Simulation summary

GW (G0W0@PBE) run on HfSSe (P3m1, #156) finished: computed minimum direct energy gap = 2.506 eV
HSE06@PBE run on MgHgZn2S4 (P3m1) finished: computed minimum direct energy gap = 1.867 eV
PBE+D3(BJ) run on Al3PAs2 (I-4m2, #119), +1.5% uniaxial strain along [100] finished: computed minimum direct energy gap = 1.793 eV
HSE06@PBE run on NaLiClBr (R3m), at 1 GPa finished: computed minimum direct energy gap = 5.710 eV
DFT-HSE06 run on CdZnSeTe (R3m, #160), +2.4% biaxial strain in the (10-10) plane, other dimensions held (remark: doubtful: the step to a band edge, which was taken from another method's bands, may not hold here) finished: computed minimum direct energy gap = 0.711 eV
RPBE run on zinc-blende CdS (F-43m) finished: computed minimum direct energy gap = 1.245 eV [experiment: band gap = 2.5 eV]
PBE0@PBE run on Li7Ag2N3 (R-3m, #166), +3.6% shear strain between [1-100] and [0001] finished: computed minimum direct energy gap = 2.896 eV
HSE06@PBE run on Zn2SSe (Cm, #8), -0.5% biaxial strain in the (100) plane finished: computed minimum direct energy gap = 2.779 eV